Cs4F11Fe2K3 in No. 139
functional: r²SCAN+U
average volume per atom: 19.9 A^3/atom

Sc2TiFeIr4B2 in P4/mbm
functional: DFT-r2SCAN
average volume per atom: 13.0 A^3/atom

Be2C2Sc in No. 164
functional: DFT-PBE
average volume per atom: 9.1 A^3/atom

BaLuO4Sc in No. 63
functional: DFT-r2SCAN
average volume per atom: 14.2 A^3/atom

AgAsMn in No. 189
functional: DFT-r2SCAN
average volume per atom: 17.7 A^3/atom

BaLi2O2 in No. 164
functional: DFT-r2SCAN
average volume per atom: 13.8 A^3/atom

BBaCLaO6 in No. 11
functional: DFT-r2SCAN
average volume per atom: 14.3 A^3/atom

CsCoCl4 in C2/c
functional: r²SCAN+rVV10
average volume per atom: 28.7 A^3/atom

Ba2O8Ti3Y in No. 123
functional: DFT-r2SCAN
average volume per atom: 12.8 A^3/atom

CdCr8Ge3Se16 in No. 160
functional: DFT-r2SCAN
average volume per atom: 22.8 A^3/atom

CsBO2 in R-3c
functional: DFT-r2SCAN
average volume per atom: 18.9 A^3/atom
experiment: volume = 18.71 Å³/atom (diffraction)

F7InSr2 in No. 39
functional: DFT-r2SCAN
average volume per atom: 13.7 A^3/atom
experiment: F7InSr2 (P21/c): volume = 13.81 Å³/atom (diffraction)

Ba3Gd2Sc2O9 in R32
functional: DFT-r2SCAN
average volume per atom: 15.8 A^3/atom

Be4TiZn in No. 65
functional: DFT-r2SCAN
average volume per atom: 10.4 A^3/atom

BNiV in No. 62
functional: DFT-PBE
average volume per atom: 9.6 A^3/atom

LuOs2 in Fd-3m
functional: DFT-PBE
average volume per atom: 17.6 A^3/atom

SbTc in No. 194
functional: DFT-r2SCAN
average volume per atom: 20.0 A^3/atom

β-gallium(III) selenide
functional: DFT-PBE
average volume per atom: 26.2 A^3/atom
experiment: volume = 24.56 Å³/atom (diffraction)

Be4CePt2 in No. 136
functional: DFT-PBE
average volume per atom: 13.8 A^3/atom

Cu2FeMnS4 in No. 31
functional: DFT-r2SCAN
average volume per atom: 18.7 A^3/atom

ClGdO2Tl2 in No. 164
functional: r²SCAN+rVV10
average volume per atom: 20.2 A^3/atom

LaRh2Sn in No. 63
functional: DFT-PBE
average volume per atom: 21.0 A^3/atom

NaCrTi2O6 in C2/m
functional: r²SCAN+rVV10
average volume per atom: 12.4 A^3/atom

Eu2Ga3Ge in P-6m2
functional: DFT-r2SCAN
average volume per atom: 23.5 A^3/atom